Q: What does r²SCAN give for rhombohedral CdGeO<sub>3</sub> (R-3c)?
A: The hole mass (harmonic mean over directions) is 1.939 m_e.

When unstrained Ta2O5 (Pmmm) is measured, the volume is 12.73 Å³/atom (diffraction).
Q: What does PET-OMat-S+D3(BJ) (machine-learned potential) give for orthorhombic Ta<sub>2</sub>O<sub>5</sub> (Cmmm) (uniaxial strain ∥ [001]: -0.8%)?
A: The volume is 14 Å³/atom.

Q: What does GLLB-SC give for HfZrSnS6 (P3m1) (+2% biaxial strain in the (0001) plane)?
A: The calculated smallest direct gap is 2.465 eV.

Task: estimate the GGA-PBEsol result for hexagonal TiHfSi (P6<sub>3</sub>/mmc) (biaxially strained by +2.4% in the (0001) plane, cell otherwise fixed) (remark: doubtful).
Answer: density of states within about 0.2 eV of the Fermi level 0.399 states/eV per atom